{"compound": "HgZnS2", "space_group": "Pna21", "system": "(010) surface, 11.9 Å film", "method": "GGA-PBEsol", "surface energy [J/m²]": 0.33}
{"compound": "VTa2NbC4", "space_group": "R3m", "system": "neutral vanadium vacancy, 32-atom cell, from the pure elements", "method": "AM05", "remark": "doubtful: it includes the strain energy of another functional's geometry", "defect formation energy [eV]": 5.02}
{"compound": "fcc Ni", "system": "(110) face, 7.3 Å film", "method": "r2SCAN meta-GGA", "calculated band gap [eV]": 0.00, "expt.": "bulk Ni (Fm-3m): band gap = 0 eV (a metal, no gap)"}
{"compound": "B2 IrAl", "space_group": "Pm-3m", "system": "Ni-for-Ir substitution, 1 in 16", "method": "GGA-PBEsol", "remark": "doubtful", "substitution energy [eV]": 0.65}
{"compound": "TiCuAl", "space_group": "Amm2", "method": "HSE06 hybrid DFT", "density of states within about 0.4 eV of the Fermi level [states/eV per atom]": 0.357, "spin polarisation near the Fermi level [%]": -2.41, "largest spin moment on one atom [μB]": 1.286}
{"compound": "MoIr2", "system": "slab cut parallel to the (001) plane, about 11 Å thick ({0001} on the underlying hexagonal axes), with Rh for the outermost Ir", "method": "vdW-DF2", "density of states within about 0.2 eV of the Fermi level [states/eV per atom]": 1.004}
{"compound": "Mg2VBr6", "space_group": "C2/m", "method": "r2SCAN meta-GGA", "remark": "doubtful: differences from other cells or methods may come from unequal k-meshes, smearings or other settings", "mean electron mass [electron masses]": 1.77}
{"compound": "BeCd3O4", "space_group": "Pmn21", "system": "Bi substituting for Cd (site 2 of 2), 1 in 12", "method": "r2SCAN+D3(BJ)-ATM", "substitution energy [eV]": 1.11}
{"compound": "Zr3Nb2Ge3", "space_group": "P6_3/mcm", "system": "Sn-for-Ge substitution, 1 in 12", "method": "MVS", "density of states within about 0.4 eV of the Fermi level [states/eV per atom]": 0.538}
{"compound": "CdZn4O5", "space_group": "I-4m2", "system": "Bi-for-Cd substitution, 1 in 5", "method": "r2SCAN meta-GGA", "calculated widest gap near the Fermi level [eV]": 1.244, "calculated gap between filled and empty levels [eV]": 0.000}
{"compound": "Ru2Ni3Cu2", "space_group": "R-3m", "method": "MACE-MPA-0 (machine-learned potential)", "elastic constant C44 [GPa]": 83.65, "Poisson's ratio (Hill average)": 0.300, "longitudinal speed of sound in a polycrystal [km/s]": 5.884, "transverse speed of sound in a polycrystal [km/s]": 3.147, "elastic Debye temperature [K]": 452.9}
{"compound": "TaNbC", "space_group": "P3m1", "method": "PET-OMAD-S (machine-learned potential)", "elastic constant C44 [GPa]": 67.01, "Poisson's ratio (Hill average)": 0.313}
{"compound": "Nb4Mo", "space_group": "I4/m", "system": "(101) face, 8.8 Å film", "method": "r2SCAN meta-GGA", "work function [eV]": 3.57}
{"compound": "CaCu4Al8", "space_group": "I4/mmm", "method": "MACE-MPA-0 (machine-learned potential)", "energy of formation [eV per atom]": -0.26}
{"compound": "Sc4SbBi3", "space_group": "P2/c", "system": "(010) face, 8.3 Å film", "method": "GGA-PBEsol", "surface energy [J/m²]": 1.00}
{"compound": "W5Si3", "space_group": "C2/c", "system": "Ag-for-W substitution (15-fold site), 1 in 20", "method": "HSE06 hybrid DFT", "density of states within about 0.4 eV of the Fermi level [states/eV per atom]": 0.402}
{"compound": "CsRb3RhO4", "space_group": "Cm", "method": "HSE06 hybrid DFT", "mean distance from Cs to its 4 nearest neighbours [Å]": 2.911, "mean distance from Rb to its 4 nearest neighbours [Å]": 2.878}
{"compound": "Co2Ni3Al5", "space_group": "C2/m", "method": "r2SCAN meta-GGA", "energy of formation [eV per atom]": -0.60}
{"compound": "Ta2Pd", "space_group": "P4/nmm", "system": "(100) face, 8.2 Å film", "method": "MS1", "density of states within about 0.2 eV of the Fermi level [states/eV per atom]": 0.925}
{"compound": "Cs2Li2HfSe4", "space_group": "C222", "system": "neutral Hf interstitial, 36-atom cell, from the pure elements", "method": "BLYP", "remark": "doubtful: it includes the strain energy of another functional's geometry", "defect formation energy [eV]": 2.45}
{"compound": "MgLaSb2", "space_group": "P4/nmm", "system": "neutral Sb vacancy (4-fold site), 32-atom cell, from the pure elements", "method": "r2SCAN meta-GGA", "defect formation energy [eV]": 2.91}
{"compound": "Ta3V2C5", "space_group": "I4/mmm", "method": "PET-OMAD-S (machine-learned potential)", "elastic constant C44 [GPa]": 126.2, "Poisson's ratio (Hill average)": 0.258, "longitudinal speed of sound in a polycrystal [km/s]": 6.759, "transverse speed of sound in a polycrystal [km/s]": 3.862, "elastic Debye temperature [K]": 588.8}
{"compound": "Mg3N2", "space_group": "P6_3/mmc", "system": "(10-10) face, 9.0 Å film", "method": "vdW-DF-cx", "ionization potential [eV]": 3.47}
{"compound": "Ba3SrMg2Si4O14", "space_group": "Cm", "method": "rigid-ion Morse (force field)", "volume [Å³ per atom]": 15.4}